DFT results

Cr1 Ga2 Sb2 [No. 72] | DFT-LDA | density of states within about 0.2 eV of the Fermi level: 0.225 states/eV per atom | spin polarisation near the Fermi level: 3.73 % | largest spin moment on one atom: 1.992 μB; vs lab value: Cr1 Ga2 Sb2 (orthorhombic Iba2): ordered moment = 1.5 μB (ceramic, for Cr, SQUID magnetometry)
Br1 H1 Hf1 S1 [No. 160], nanosheet, 2 layers | GLLB-SC | hole mass (harmonic mean over directions): 0.613 m_e
ordered Ga$_{0.5}$Al$_{0.5}$Cl$_2$ (001) [No. 14], 9.4 Å film | HSE06 hybrid DFT | calculated smallest direct gap: 5.361 eV
O3 Sb1 Sm3 [No. 12] | DFT (PBEsol) | volume: 19.6 Å³/atom; vs lab value: volume = 19.74 Å³/atom (293 K, diffraction)
ordered PbS$_{0.125}$Te$_{0.875}$ [No. 2], substitutional indium on the lead site (site 2 of 4), 1 in 16 | BLYP (remark: doubtful: it includes the strain energy of another functional's geometry) | substitution energy: 0.60 eV
Ga6 Ir2 Rh1 [No. 164], substitutional cadmium on the gallium site (next to 4 Ir), 1 in 24 | r2SCAN meta-GGA | lattice constant a: 4.163 Å | lattice constant c: 10.18 Å | mean distance from the doped site to its 4 nearest neighbours: 2.701 Å | change in volume per atom: 0.968 %
As1 Ca2 Cu2 P1 [No. 187] | BEEF-vdW | energy of formation: -0.83 eV/atom
BaCdP$_2$O$_7$ (barium cadmium pyrophosphate) [No. 2], substitutional nitrogen on the oxygen site (site 2 of 7), 1 in 28 | BEEF-vdW | net spin moment of the cell: 0.999 μB | largest spin moment on one atom: 0.521 μB
ordered Hg$_{0.5}$Zn$_{0.5}$Te [No. 33], neutral missing mercury atom, 32-atom cell, from the pure elements | DFT (PBEsol) | defect formation energy: 1.63 eV
Mn1 Ru6 V5 [No. 65] | DFT (PBEsol) (remark: not the ground state) | net moment: 0.39 μB/atom
Ni3 Rh1 (0001) [No. 194], 6.1 Å film | r2SCAN meta-GGA | net moment: 0.88 μB/atom
ordered YTe$_{0.5}$Se$_{0.5}$ [No. 99] | r2SCAN meta-GGA | density of states within about 0.4 eV of the Fermi level: 0.482 states/eV per atom
Sc4RuPd3 [P4/mmm] | DFT (PBEsol) | density of states within about 0.2 eV of the Fermi level: 0.539 states/eV per atom | shear modulus (Hill average): 43.59 GPa | Young's modulus (Hill average): 117.8 GPa | elastic constant C11: 194.4 GPa | elastic constant C12: 92.40 GPa | elastic constant C13: 116.2 GPa
Ga1 Mn1 Rh2 (110) [No. 225], 10.6 Å film | r2SCAN+rVV10 | density of states within about 0.2 eV of the Fermi level: 0.576 states/eV per atom | spin polarisation near the Fermi level: 45.68 % | largest spin moment on one atom: 4.188 μB
In3 Pd2 [No. 164], substitutional manganese on the palladium site, 1 in 12 | optB88-vdW (remark: doubtful) | density of states within about 0.4 eV of the Fermi level: 0.377 states/eV per atom | spin polarisation near the Fermi level: -10.54 %
Nb1 W1 (111) [No. 227], 11.1 Å film | PBEsol+SOC | density of states within about 0.2 eV of the Fermi level: 0.899 states/eV per atom
HfGeO$_4$ (hafnium germanate) [No. 113], (100)-oriented surface, 11.6 Å film | TASK | ionization energy: 7.76 eV
Ag1 Y4 Zn1 (110) [No. 123], 10.0 Å film | HLE17 | density of states within about 0.2 eV of the Fermi level: 1.307 states/eV per atom
Hf3Rh4Pt [P4/mmm] | DFT (PBEsol) | volume: 16.1 Å³/atom
Ag8 Au1 (100) [No. 139], 4.3 Å film | GAM | work function: 3.99 eV
Au1 Ga5 Te8 [No. 111] | DFT-LDA (remark: doubtful: it includes the strain energy of another functional's geometry) | energy of formation: -0.20 eV/atom
Ca2 Mo1 O6 Sc1 [No. 12], substitutional vanadium on the molybdenum site, 1 in 4 | HSE06 hybrid DFT (remark: doubtful: it includes the strain energy of another functional's geometry) | substitution energy: -1.67 eV
Al1 Au1 Pd4 [No. 12], neutral missing gold atom, 36-atom cell | HSE06 hybrid DFT | density of states within about 0.4 eV of the Fermi level: 0.330 states/eV per atom
Bi3 P1 Sn2 Zn2 [No. 5] | PET-OMAD-S (machine-learned potential) | volume: 30.4 Å³/atom
Fe13Ge3 [Pm-3m], Mo substituting for Fe (site 1 of 4), 1 in 26 | GAM | density of states within about 0.4 eV of the Fermi level: 0.769 states/eV per atom | spin polarisation near the Fermi level: -41.82 % | net spin moment of the cell: 58.89 μB | largest spin moment on one atom: 2.757 μB
wolframite-type magnesium molybdate, substitutional indium on the molybdenum site, 1 in 4 | DFT (PBEsol) | net spin moment of the cell: 3 μB | largest spin moment on one atom: 0.647 μB
S3 Se4 Te1 Zn8 [No. 6], neutral missing zinc atom (site 8 of 8), 32-atom cell, from the pure elements | DFT (PBEsol) (remark: doubtful) | defect formation energy: 2.64 eV
Mo1 S2 Te6 W3 [No. 25], neutral missing sulfur atom, 24-atom cell | r2SCAN meta-GGA | calculated gap between filled and empty levels: 0.021 eV
CuBS2 [I-42d], Co substituting for B, 1 in 10 | HLE17 | calculated gap between filled and empty levels: 0.000 eV
Mn1 Sn2 Te4 (100) [No. 12], 13.5 Å film | HSEsol (remark: doubtful: it includes the strain energy of another functional's geometry) | surface energy: 0.30 J/m2
Cu2ZnSiSe4 [Pmn21], Ni substituting for Si, 1 in 4 | r2SCAN+rVV10 (remark: doubtful: it includes the strain energy of another functional's geometry) | substitution energy: 1.18 eV
In8 Mg1, (001) surface slab, about 10 Å thick | HSE06 hybrid DFT | calculated band gap: 0.00 eV